Simulation summary

## RuNiSi2 (P21)
r2SCAN results
incompressibility: 230 GPa

## PbSi3Ge4 (Amm2)
PBE results
incompressibility: 55 GPa

## wurtzite CdS (P6_3mc)
PBE results
incompressibility: 54 GPa
measured: bulk modulus 62 GPa

## 2H-WS2 (P63/mmc)
rVV10 results
incompressibility: 60 GPa
measured: bulk modulus 61 GPa

## HfSiC2 (P3m1)
SevenNet-l3i5 (machine-learned potential) results
incompressibility: 166 GPa

## rutile SnO2
CHGNet 0.3.0 (machine-learned potential) results
incompressibility: 148 GPa
measured: bulk modulus 212.3 GPa (single crystal, 298 K, ultrasonic pulse superposition)

## monoclinic In2Ga2S3Se (Pm)
PET-MAD-S 1.6 (machine-learned potential) results
incompressibility: 28 GPa

## hexagonal ZrCo6Ge4Si2 (P-6m2)
PET-OMat-S (machine-learned potential) results
incompressibility: 178 GPa

## trigonal Zn2SeTe (P3m1)
PBEsol results
incompressibility: 56 GPa

## tetragonal Cs2HgPBr6 (P4/mmm)
SevenNet-l3i5 (machine-learned potential) results
incompressibility: 24 GPa

## cubic Ag2SiF6 (Fm-3m)
PBEsol+D3 results
incompressibility: 57 GPa

## orthorhombic Ta2HfSi6 (C222)
MACE-MPA-0 (machine-learned potential) results
incompressibility: 216 GPa